Computed values

- BaSr$_2$Zr$_3$O$_9$ (No. 123), fixed BaSr$_2$Ti$_3$O$_9$ cell: HSE theoretical smallest direct gap 5.178 eV
- zinc-blende AlN: GW (G0W0 from PBEsol) theoretical smallest direct gap 5.760 eV; vs experiment: AlN (F-43m): smallest direct gap = 5.93 eV (film, spectroscopic ellipsometry)
- hexagonal BN, (0001) biaxial strain, ε$_∥$ = +2.4%, ε$_⊥$ = 0: vdW-DF-cx theoretical smallest direct gap 2.955 eV; vs experiment: BN (hexagonal (layered), P63/mmc): smallest direct gap = 6.42 eV (film, 300 K, photocurrent excitation spectroscopy)
- GeSiO4 (C2), at 4 GPa: optB88-vdW theoretical smallest direct gap 4.181 eV
- cubic antiperovskite Ca$_3$SnO: HSEsol theoretical smallest direct gap 0.350 eV
- Ga3AlP4 (Cm), +3% biaxial strain in the (001) plane: LDA+SOC theoretical smallest direct gap 0.977 eV
- wurtzite InP (P63mc): HSE theoretical smallest direct gap 1.719 eV; vs experiment: InP (P63mc): band gap = 1.42 eV (nanostructure, 300 K, photoluminescence)
- α-GeTe, under biaxial strain of -2.4% in the (10-10) plane: HSE (remark: doubtful: the step to a band edge, which was taken from another method's bands, may not hold here) theoretical smallest direct gap 0.581 eV